Computed values

When Co₈Fe₃Ir₃ in Cmmm, #65 is calculated with PBEsol, the calculated band gap E_g is 0.00 eV.
We ran HSE12s on a (001)-oriented surface of C₃Ta₂Y₂ in C2/m, #12 (thickness t = 16.3 Å) and found that its calculated band gap E_g is 0.00 eV.
We ran HSE06 on Al₂As₆Ga₆NP in Amm2, #38 (remark: doubtful) and found that its calculated band gap E_g is 0.28 eV.
When CoIrNiPdSi₂ in Pmm2, #25 is calculated with HSE06, the calculated band gap E_g is 0.00 eV.
We ran HSE06 on LaP₅Y₄ in Immm, #71 and found that its calculated band gap E_g is 0.00 eV.
When AgBr₄ClPb₂ in C2/m, #12 is calculated with HSE06, the calculated band gap E_g is 3.00 eV.
We ran PBEsol on HgMgSe₂ in C2/c, #15 and found that its calculated band gap E_g is 1.28 eV.
We ran HSE06 on a (110)-oriented surface of Heusler Co₂FeGa (thickness t = 8.0 Å) and found that its calculated band gap E_g is 0.00 eV. Measurements on bulk Co2FeGa (Fm-3m) find a band gap of 0 eV (metallic, no gap).
We ran PBEsol on a (100)-oriented surface of BCo₂ScSi in I4mm, #107 (thickness t = 5.4 Å) and found that its calculated band gap E_g is 0.00 eV.
We ran r2SCAN+D3(BJ)-ATM on a (11-20)-oriented surface of Al₃RhS₆ in R-3, #148 (thickness t = 6.0 Å) and found that its calculated band gap E_g is 0.58 eV.
When Ga₅N₆Sc in C2/m, #12 is calculated with HSE06, the calculated band gap E_g is 2.92 eV.
We ran GW (G0W0@r2SCAN) on Ga2O3 in Pbcn and found that its calculated band gap E_g is 4.58 eV. Measurements on Ga2O3 (C2/m) find a band gap of 4.9 eV (bulk).
When a freestanding sheet of Ge₃O₈Sn₅ in Pmm2, #25 (thickness 1 layer) is calculated with HSE06, the calculated band gap E_g is 1.92 eV.
When a (110)-oriented surface of Mo₂TaTi in Cmcm, #63 (thickness t = 10.3 Å) is calculated with HSE03, the calculated band gap E_g is 0.00 eV.
We ran LDA on a (110)-oriented surface of PtRh₄ in I4/m, #87 (thickness t = 8.5 Å) and found that its calculated band gap E_g is 0.00 eV.
We ran r2SCAN on a (101) slab of Nb₈Ru (around 9 Å thick, {310} surface in the parent cubic setting, substitutional Hf on the outermost Nb sites) and found that its calculated band gap E_g is 0.00 eV.
We ran r2SCAN+rVV10 on a (11-20)-oriented surface of CoFe₂Ni in R3m, #160 (thickness t = 7.4 Å) and found that its calculated band gap E_g is 0.00 eV.
When the (11-20) surface of Ga2Al3P5 in R3m (3.9 Å film) is calculated with HSE06, the calculated band gap E_g is 2.88 eV.
When a (11-20)-oriented surface of LaRbSe₂ in R-3m, #166 (thickness t = 13.2 Å) is calculated with r2SCAN, the calculated band gap E_g is 2.40 eV.
When a (100)-oriented surface of AlCaGa₃ in I4mm, #107 (thickness t = 8.6 Å) is calculated with r2SCAN, the calculated band gap E_g is 0.00 eV.
When Hf₃S₈Sn in P2/m, #10 is calculated with rVV10, the calculated band gap E_g is 0.35 eV.
When a (100)-oriented surface of In₆PSb₅ in C2, #5 (thickness t = 6.8 Å) is calculated with PBEsol, the calculated band gap E_g is 0.21 eV.
When the (101) surface of SrRuGa in P4/nmm (3.8 Å film) is calculated with HSEsol, the calculated band gap E_g is 0.00 eV.
We ran r2SCAN on a sheet of W3Mo2S7Se3 in Cm (1 layer) and found that its calculated band gap E_g is 1.79 eV.